PBE+U gives Sr3YNiO6 in R-3c an atomic volume of 14.4 A^3/atom.
GFN1-xTB (tight binding) predicts that cubic As3Ga4N in P-43m has an atomic volume of 20.9 A^3/atom.
DFT (PBEsol) gives tetragonal AlO4Ta in I4_1/amd an atomic volume of 10.6 A^3/atom. Experiment gives AlO4Ta (C2/m) a volume of 11.73 Å³/atom (diffraction).
Stillinger-Weber (force field) predicts that CdHgSSe in Pmm2 has an atomic volume of 26.4 A^3/atom.